Computed values

crystal & symmetry & system & functional & volume [Å³/atom] & experiment \\
\hline
inverse spinel Mg₂SnO₄ & Imma & - & r2SCAN & 11.5 & - \\
tetragonal CuRh₂Zn & I-4m2 & - & LDA & 12.7 & - \\
monoclinic Sc₄Ga₃Si₅ & Cm & - & PET-OMAD-S (machine-learned potential) & 16.8 & - \\
V3Cu & Cmmm & - & r2SCAN & 12.8 & - \\
rhombohedral ordered Mg₀.₅Cd₀.₂₅Zn₀.₂₅Se & R3m & - & PBEsol & 25.7 & - \\
tetragonal Rb₄KAgTe₂H₂ & I4/mmm & - & r2SCAN & 31.7 & - \\
InGaPAs & P3m1 & - & PBEsol & 24.0 & - \\
TiTe4 & P4/mcc & - & vdW-DF-cx & 29.1 & - \\
orthorhombic LuScTe₂BrCl & Pmm2 & - & PET-OMAD-S+D3(BJ) (machine-learned potential) & 28.3 & - \\
Sn3Ge2 & Imm2 & at 1 GPa & AM05 & 29.6 & - \\
triclinic ZnGa₂STe₂Se & P1 & - & PBEsol+D3(BJ) & 25.2 & - \\
trigonal CsYS₂O₈ & P-3m1 & - & r2SCAN & 18.5 & - \\
tetragonal RbHI₂ & I4/mcm & - & rSCAN & 38.3 & - \\
orthorhombic WInO₄ & Cmmm & - & MS-PBEl & 12.3 & - \\
rhombohedral ordered Ca₂AsCl₀.₅I₀.₅ & R-3m & - & r2SCAN & 28.8 & - \\
damiaoite (PtIn₂) & - & ε_[110] = +2.25%, uniaxial & SCAN+rVV10 & 21.3 & unstrained PtIn2 (Fm-3m): volume = 21.48 Å³/atom (diffraction) \\
GeSi3 & P2/m & -1% biaxial strain in the (010) plane & HSE06 & 20.4 & - \\
orthorhombic HfSnO₄ & Cmmm & -1.5% biaxial strain parallel to (100) & PBEsol & 12.1 & - \\
orthorhombic FrK₃F₄ & Cmmm & - & PET-MAD-S 1.6 (machine-learned potential) & 22.2 & - \\
alpha-Bi2SeO5 & Aem2 & -1.6% biaxial strain in the (100) plane & r²SCAN+D3(BJ) & 15.5 & unstrained Bi2SeO5 (Aem2): volume = 15.91 Å³/atom (293 K, diffraction) \\
Mg2CdHgSe4 & I-4 & - & r²SCAN+rVV10 & 27.3 & - \\
cubic Co₄Al₃Si & Im-3m & - & r²SCAN+rVV10 & 11.0 & - \\
orthorhombic Hf₂ZrGa₃ & Cmmm & - & r²SCAN+SOC & 18.2 & - \\
rhombohedral MnHfO₃ & R-3 & - & r2SCAN & 12.1 & - \\